crystal	symmetry	system	lab value	theory	remark	cell volume per atom [Å³/atom]
Ca3S2Te	P-3m1	-1.5% (0001) biaxial strain	-	PET-OMat-S (machine-learned potential)	-	25.7
Nb3PtN	Pmmm	-	-	HSE06	-	14.7
Y2ZrScP2	Immm	+0.8% (001) biaxial strain	-	PET-OMAD-S (machine-learned potential)	-	20.3
KC2S2	I4/mmm	-	-	PET-MAD-S 1.6 (machine-learned potential)	-	23.9
BaMgAu2Ga2	P-3m1	-	-	r2SCAN	-	22.9
TiZr2Si2	P4/mbm	-	-	LDA	-	16.9
CrPd4Au	Pmmm	-	-	PET-OMat-S (machine-learned potential)	-	15.5
CaB2GeO6	R-3	-	-	PBEsol	-	10.0
TiRu4Pt	F-43m	-	-	PBEsol	-	14.7
PtPdCo3Ni	R3m	-	-	PET-OMat-S (machine-learned potential)	-	12.5
spinel CdGa2O4	Fd-3m	-	-	rVV10	-	12.1
YRuRhAs2	I-4m2	-	-	vdW-DF2	-	19.7
CaMg3Sc2Ag6	I4mm	-	-	PET-OMAD-S (machine-learned potential)	-	19.4
In4AlP4Sb	Imm2	uniaxially strained by -0.75% along [010]	-	PBEsol	-	25.8
C2F6O3	P-1	under 1.5 GPa pressure	C2F6O3 (P-1) at ambient pressure: volume = 12.73 Å³/atom (diffraction)	r2SCAN+rVV10	-	10.6
CrB-type YSi	-	uniaxially strained by +1.6% along [100]	-	PET-OMat-S (machine-learned potential)	-	21.9
KTaO3	Pm-3m	uniaxially strained by -1% along [111]	unstrained KTaO3 (Pm-3m): volume = 12.69 Å³/atom (298 K, diffraction)	PET-OMAD-S (machine-learned potential)	-	12.6
CdZn2S3	Imm2	-	-	LDA	-	20.1
pyrite-type MgTe2	-	-	volume = 28.89 Å³/atom (diffraction)	PBEsol	-	28.6
NbMoRuPt	Ama2	-	-	SevenNet-0 (machine-learned potential)	-	15.9
MgO	Fm-3m	-0.8% uniaxial strain along [110]	unstrained MgO (Fm-3m): volume = 9.33 Å³/atom (diffraction)	r2SCAN	-	9.2
Cu2Si	Fm-3m	-	-	HSE06	-	14.1
monoclinic As2Se3	P2_1/c	uniaxially strained by -3% along [001]	unstrained As2Se3 (P21/c): volume = 25.62 Å³/atom (diffraction)	MACE-MPA-0+D3(BJ) (machine-learned potential)	doubtful: it relaxed to a cell whose proportions differ from the given one's by over 8%	25.5
WSiO4	I4_1md	-	-	MACE-MPA-0 (machine-learned potential)	-	10.2